Simulation summary

Calculations on monoclinic Sn$_{3}$Si$_{4}$C$_{5}$Ge$_{2}$ (#8) ((001) in-plane biaxial strain of -1.6%) with DFT (PBEsol) yield a volume of 14.7 Å³ per atom. With DFT (PBEsol), we obtain for tetragonal intermetallic PtCuAl (#107) (pressurized to 6 GPa) a density of states within about 0.2 eV of the Fermi level of 0.356 states/eV per atom and a mean Fermi velocity of 8.243 10⁵ m/s. In experiments on unstrained K2Se (Fm-3m), the volume is 37.69 Å³/atom (diffraction). With r2SCAN meta-GGA, we obtain for antifluorite K2Se (Fm-3m) (+3% biaxial strain in the (001) plane) a volume of 39.3 Å³ per atom. Calculations on orthorhombic NbW$_{2}$MoO$_{8}$ (niobium tungsten molybdenum oxide) (#65) with DFT (PBE) yield a formation energy of -2.05 eV per atom. With MACE-MPA-0 (machine-learned potential), we obtain for rhombohedral LiAgNb$_{2}$O$_{6}$ (lithium silver niobium oxide) (#146) a volume of 12.8 Å³ per atom. Calculations on hexagonal MoWS$_{2}$Se$_{2}$ (#187) (uniaxially strained by -1% along [1$\bar{1}$00]) with DFT (PBE) yield an electron effective mass of 0.65 electron masses. Calculations on rhombohedral Sc$_{2}$SrB$_{2}$O$_{7}$ (#155) with DFT (PBEsol) yield an electron effective mass of 0.62 electron masses. With DFT (PBE), we obtain for trigonal Nb$_{4}$Zr$_{2}$C$_{3}$N$_{3}$ (#156) a density of 7.675 g/cm³, a mean distance to the nearest neighbour of 2.227 Å, a lattice constant a of 3.106 Å, a lattice constant c of 16.37 Å and a mean distance from the Zr site to its 6 nearest neighbours of 2.292 Å. With MACE-MPA-0 (machine-learned potential), we obtain for orthorhombic MnAl$_{2}$Te$_{4}$ (manganese aluminum telluride) (#42) ((001) in-plane biaxial strain of -2.4%) an energy relative to the unstrained cell of 7.115 meV/atom and a mean in-plane stress, positive in tension of -1.520 GPa. In experiments on C (diamond, Fd-3m), the smallest direct gap is 7.02 eV (single crystal, 295 K, reflectance). Calculations on lonsdaleite (C) with GW (G0W0 from PBE) yield a calculated smallest direct gap of 6.675 eV. Calculations on ScGa2AlSe6 (R3) with DFT-LDA yield an electron effective mass of 0.32 electron masses. Calculations on trigonal AgSbSeTe (#156) ((0001) in-plane biaxial strain of -1%) with HSE06@PBE (remark: doubtful) yield a calculated smallest direct gap of 0.795 eV. With DFT (PBE), we obtain for rhombohedral intermetallic ScNb (#166) a formation energy of 0.22 eV per atom. With HSE06@PBE, we obtain for cubic HgSO$_{4}$ (#216) (pressurized to 6 GPa) a calculated smallest direct gap of 4.664 eV. With DFT-LDA, we obtain for trigonal Mo$_{3}$WSTe$_{7}$ (#156) (remark: doubtful: it includes the strain energy of another functional's geometry) a formation energy of -0.31 eV per atom. Calculations on hexagonal MoNbS$_{4}$ (molybdenum niobium sulfide) (#187) with rev-vdW-DF2 yield a lowest optical phonon at the zone centre (negative if imaginary) of 30.40 cm⁻¹.